HISS run on La2NiO4 [I4/mmm] finished: atomic volume = 13 Å^3/atom; vs measured: volume 13.52 Å³/atom (diffraction)